At the PBEsol level, Si2N2O (Cmc21) (remark: without LO-TO splitting) shows a top optical phonon of 1059 cm-1.

At the PBE level, B1 RbBr shows a shear modulus (Hill average) of 6.35 GPa, a Young's modulus (Hill average) of 16.18 GPa, an elastic constant C11 of 27.18 GPa, an elastic constant C12 of 4.29 GPa and an elastic constant C44 of 4.19 GPa. As measured, it has a shear modulus of 6.5 GPa (polycrystal, 298 K), a Young's modulus of 16.71 GPa (NaCl structure, polycrystal, 298 K, Voigt-Reuss-Hill average of single-crystal constants, from single-crystal elastic constants), a C11 of 31.5 GPa, a C12 of 5 GPa (cubic, single crystal, 300 K) and a C44 of 3.8 GPa (295 K).

According to PET-OMat-S (machine-learned potential), GaAl3N2As2 (P-4m2) has an energy of formation of -0.44 eV/atom.

At the PET-OMat-S (machine-learned potential) level, InBPSb (R3m) (+3% biaxial strain in the (0001) plane) shows a volume of 23.4 Å³/atom.

According to LDA, ordered Sc<sub>0.5</sub>Al<sub>0.5</sub>N (P-4m2) (ε<sub>biax</sub> = +0.75% in the (100) plane) has a mean electron mass of 0.62 m_e.

At the PBEsol level, PbAg<sub>2</sub>S<sub>2</sub> (P-3m1) (remark: doubtful: the gap is so narrow that the bands may be crossed or inverted) shows a computed smallest direct gap of 0.232 eV.

At the PBE+D3(BJ) level, AlBAs<sub>2</sub> (P-4m2) (ε<sub>biax</sub> = -1% in the (001) plane) shows a volume of 17.8 Å³/atom.

According to LDA, HfZrCSi (P4/mmm) has an energy of formation of -0.44 eV/atom.

At the PET-OMat-S (machine-learned potential) level, WRuRhAl (P4mm) shows a volume of 14.3 Å³/atom.

According to HSE06@PBE, ordered Mg<sub>0.5</sub>Zn<sub>0.5</sub>Se (P3m1) has a computed smallest direct gap of 2.652 eV.

According to LDA, orthorhombic BaI<sub>2</sub> (Pnma) has a hole mass (harmonic mean over directions) of 0.740 m_e.

At the LDA level, ordered Mg<sub>0.5</sub>Zn<sub>0.5</sub>Ag (Fm-3m) shows a density of states within about 0.2 eV of the Fermi level of 0.252 states/eV per atom and a mean Fermi velocity of 13.54 10⁵ m/s.

At the PBEsol level, Li<sub>3</sub>Ga<sub>2</sub> (R-3m) shows an energy of formation of -0.34 eV/atom.

At the PBE+D3(BJ) level, 1T-SnS<sub>2</sub> (ε<sub>biax</sub> = -1% in the (0001) plane) shows a lattice constant a of 3.631 Å, a lattice constant c of 5.844 Å, a density of 4.549 g/cm³, a mean distance to the nearest neighbour of 2.573 Å, a shortest distance from S to its first shell of neighbours of 2.573 Å and a longest distance from S to its first shell of neighbours of 2.573 Å. Experiment gives unstrained SnS2 (CdI2 type, P-3m1) a = 3.62, c = 5.85 Å. Experiment gives unstrained SnS2 (hexagonal, P-3m1) a density of 4.5 g/cm³.

At the MEAM (force field) level, Al (Fm-3m) (+0.5% uniaxial strain along [110]) shows a volume of 16.6 Å³/atom. Experimentally, unstrained Al (Fm-3m) has a volume of 16.60 Å³/atom (diffraction).

According to PBEsol, TiMoN (R3m) has a density of states within about 0.2 eV of the Fermi level of 0.550 states/eV per atom, a mean Fermi velocity of 3.756 10⁵ m/s, a shear modulus (Hill average) of 61.72 GPa, a Young's modulus (Hill average) of 170.8 GPa, an elastic constant C11 of 405.1 GPa and an elastic constant C12 of 133.8 GPa.

At the PBEsol level, ordered Sc<sub>0.5</sub>Ga<sub>0.5</sub>N (P3m1) shows a shear modulus (Hill average) of 58.24 GPa, a Young's modulus (Hill average) of 155.5 GPa, an elastic constant C11 of 259.2 GPa, an elastic constant C12 of 121.1 GPa and an elastic constant C13 of 119.4 GPa.

According to PBEsol, fluorite-type CoSi<sub>2</sub> (+1.5% strain applied along the [001] axis) has a density of 5.082 g/cm³, a mean distance to the nearest neighbour of 2.303 Å, a shortest distance from Si to its first shell of neighbours of 2.303 Å, a longest distance from Si to its first shell of neighbours of 2.303 Å and a mean transverse strain of -0.563 %. Experiment gives unstrained CoSi2 (cubic, Fm-3m) a density of 4.95 g/cm³.

At the PBE level, diamond (C) (ε<sub>biax</sub> = -1.6% in the (001) plane) shows a volume of 5.6 Å³/atom. As measured, unstrained C (Fd-3m) has a volume of 5.67 Å³/atom (303 K, diffraction).

At the PBE level, CrB-type CaSi (Cmcm) (under an applied pressure of 4 GPa) shows a computed band gap of 0.00 eV.

At the revPBE level, TiHfCP (P3m1) shows a computed band gap of 0.00 eV.

At the PBE level, Mo2IrCu (Pmm2) shows a volume of 14.5 Å³/atom.

According to PBEsol, ordered Cd<sub>0.5</sub>Mg<sub>0.5</sub>S (P3m1) has a bulk modulus of 60 GPa.

At the PBE level, LaIr<sub>3</sub>B<sub>2</sub> (P6/mmm) shows an energy of formation of -0.62 eV/atom.